Calculated properties

cubic Cs2CdGe4 (331) surface (No. 216) by r²SCAN → surface energy 0.3 J m⁻²
orthorhombic Mg4BAsSe4 (No. 36), NM calculation by r2SCAN+rVV10 → atomic volume 19 Å^3/atom
MnGa2S4 (Pna21) by r²SCAN → bulk modulus 46 GPa
monoclinic Li2CrNbV2O8 (No. 15) by r²SCAN → calculated VBM–CBM gap 0.5 eV
triclinic NaAgSn2F10·2H2O (No. 1) by r²SCAN → bulk modulus 25 GPa
tetragonal indium metal (No. 139) by r²SCAN → formation energy from the elements 0.0 eV atom⁻¹
MgSn2As2 (I41/amd) by r2SCAN+rVV10 → mass density 4.71 g/cm3, formation energy ΔE_cp relative to the most competing phases 61 meV/atom, cohesive energy of the solid 3.23 eV atom⁻¹, Fermi-level density of states 0.16 per eV per atom
tetragonal dimagnesium silicate (No. 91) by r²SCAN → formation energy from the elements -3.0 eV atom⁻¹; vs experiment: Mg2SiO4 (forsterite, Pnma): formation enthalpy = -2175.7 kJ/mol (298 K)
FeCo10B3 (Fm-3m) by r2SCAN+DMFT at 600 K with a fixed double counting, paramagnetic → energy gap from paramagnetic DMFT 0.0 eV, maximum instantaneous local moment along a single axis (DMFT) 2.69 Bohr magnetons, largest PM-state long-lived site magnetic moment along one axis calculated with DMFT 2.36 Bohr magnetons
Cu2Zn3S4 (C2) by r2SCAN+rVV10 → total magnetic moment per atom 0.0 μ_B/atom
cubic Hf7Si (No. 229) by r²SCAN → site magnetic moment (max.) 0.55 Bohr magnetons, saturation magnetization 0.00 T, absolute spin polarisation at the Fermi level 0.00 %, magnetic energy difference ΔE = E_other − E_FM (lowest-energy other order) -11 meV per magnetic atom
triclinic Sr4Y2(Se2)(P2Se6)Se4 (No. 1) by r²SCAN → total magnetic moment per atom 0.0 μ_B/atom
orthorhombic FeIn2VO6 (No. 29) by r2SCAN+U → atomic volume 12 Å^3/atom
monoclinic bromine(V) fluoride (No. 14) by r2SCAN+rVV10 → atomic volume 14 Å^3/atom
ScBe4C2N (R-3m) by r²SCAN → bulk modulus 190 GPa
cubic Bi2Mg9Te6 (No. 199) by r2SCAN+rVV10 → calculated VBM–CBM gap 1.8 eV
monoclinic ErZrSbO5 (No. 12) by r2SCAN+rVV10 → mass density 7.13 g/cm3, formation energy ΔE_cp relative to the most competing phases 56 meV/atom
2H-tungsten disulphide (No. 194) by r2SCAN+D4 → bulk modulus 58 GPa; vs experiment: bulk modulus = 61 GPa
cubic perovskite BaMoO3 by r²SCAN → elongation at peak tensile stress 28 %, ideal tensile strength along ⟨100⟩ 21.2 GPa
rhombohedral MnCoGa2 (No. 166) by r²SCAN → total magnetic moment per atom 0.0 μ_B/atom; vs experiment: MnCoGa2 (Fm-3m): saturation moment per atom = 0.335 μB (5 K, magnetometry)
LiGaAl2As2Se2 (P-4m2), carriers: holes by PBEsol, with HSE06's band energies → relative contribution of acoustic modes to the resistivity of holes, to the nearest 5% 5 %, hole density-of-states effective mass (HSE06 bands) 0.66 m_0
tetragonal Pt2CoAl (No. 123) by r²SCAN → mass density 14.32 g/cm3, formation energy ΔE_cp relative to the most competing phases 25 meV/atom, cohesive energy of the solid 5.57 eV atom⁻¹, Fermi-level density of states 0.27 per eV per atom
tetragonal CuGa3P2S2 (No. 115) by r2SCAN+rVV10 → mass density 4.30 g/cm3, formation energy ΔE_cp relative to the most competing phases 15 meV/atom, cohesive energy of the solid 3.91 eV atom⁻¹
monoclinic MoO2 (P21/c) by r²SCAN → mass density 6.47 g/cm3, formation energy ΔE_cp relative to the most competing phases -56 meV/atom, cohesive energy of the solid 5.88 eV atom⁻¹, Fermi-level density of states 0.16 per eV per atom; vs experiment: density = 6.34 g/cm³ (monoclinic), cohesive energy = 6.03 eV per atom (heats of formation)
trigonal GaSi3 (No. 164) by r²SCAN → calculated VBM–CBM gap 0.0 eV
tetragonal Rb3Rh4F16 (No. 115) by r²SCAN → total magnetic moment per atom 0.0 μ_B/atom
TiAl3-type VPd3 by r²SCAN → formation energy from the elements -0.3 eV atom⁻¹
2H-niobium(IV) selenide by r2SCAN+rVV10 → mass density 6.14 g/cm3, formation energy ΔE_cp relative to the most competing phases -46 meV/atom, cohesive energy of the solid 5.07 eV atom⁻¹, Fermi-level density of states 0.28 per eV per atom; vs experiment: density = 6.3 g/cm³ (2H)
triclinic SrW2O7 (No. 2) by r²SCAN → atomic volume 15 Å^3/atom
orthorhombic Ag4Cu3F10 (No. 71) by r2SCAN+U → atomic volume 13 Å^3/atom
orthorhombic K2LiSb3O9 (No. 34) by HSE → calculated VBM–CBM gap 4.0 eV
monoclinic Ni2ScS4 (No. 12) by r²SCAN → total magnetic moment per atom 0.0 μ_B/atom